## tristrontium aluminate (P21/c, No. 14)
G0W0@r2SCAN results
calculated band gap by G0W0: 5.67 eV
experiment: Sr3Al2O6 (Pa-3): band gap 6.3 eV

## Ca2 O5 W1 (Pnma, No. 62)
G0W0@r2SCAN results
calculated band gap by G0W0: 4.73 eV

## Lu2O2S (P-3m1)
G0W0@r2SCAN results
calculated band gap by G0W0: 4.76 eV
experiment: optical gap 4.48 eV (at an unstated temperature, by diffuse reflectance, on a powder)

## weberite-type Tb3NbO7
G0W0@r2SCAN results
remark: 4f levels left out
calculated band gap by G0W0: 4.85 eV

## Hg1 K2 O2 (I4/mmm, No. 139)
G0W0@r2SCAN results
calculated band gap by G0W0: 4.26 eV

## dysprosium aluminate perovskite
G0W0@r2SCAN results
remark: 4f levels left out
calculated band gap by G0W0: 8.56 eV

## Ga4 Ge1 Sb2 Te1 (I-42m, No. 121)
G0W0@r2SCAN results
calculated band gap by G0W0: 0.92 eV

## zircon-type lutetium orthovanadate (I41/amd, No. 141)
G0W0@r2SCAN results
calculated band gap by G0W0: 5.13 eV
experiment: optical gap 3.76 eV (at an unstated temperature, by optical absorption, on a single crystal)